Calculated properties

We ran Stillinger-Weber (force field) on Cd4Zn2S3Te3 [Cm] (+1% biaxial strain in the (001) plane, other dimensions held) and found that its E(ε) − E(0) is 2.276 meV per atom and its half-trace of the in-plane stress tensor (compression negative) is 1.314 GPa.
When ordered Ba0.5Sr0.5Co2P4 [P4/mmm] is calculated with optB86b-vdW, the volume per atom is 17 Å^3/atom.
We ran LDA on antiperovskite Cu4N [Pm-3m] and found that its enthalpy of formation is 0.2 eV atom⁻¹.
We ran EAM (force field) on Pd5Mg [P-62m] and found that its bulk modulus B_0 is 153 GPa.
We ran PET-OMat-S (machine-learned potential) on Co2PtCu [P4mm] and found that its c44 is 112.0 GPa, its ν_VRH is 0.306, its longitudinal acoustic velocity (polycrystalline average) is 4.838 km/s, its speed of sound (shear waves, polycrystal) is 2.555 km/s and its elastic Debye temperature θ_D is 367.2 K.
When Ta4Te7S [Pm] (+3% biaxial strain in the (001) plane) is calculated with r²SCAN+rVV10, the computed bandgap energy is 0.0 eV.
We ran rVV10 on C4H10N2O2 [Pnma] (biaxially strained by -0.8% in the (100) plane) and found that its volume per atom is 9 Å^3/atom. Measurements on unstrained C4H10N2O2 (Pnma) find a volume of 10.03 Å³/atom (293 K, diffraction).
We ran r²SCAN on YNi2P2 [P4/nmm] (with the lattice vectors of YIr2P2) and found that its mean nearest-neighbour distance is 2.511 Å and its first-shell ⟨d⟩ at the Ni site is 2.369 Å.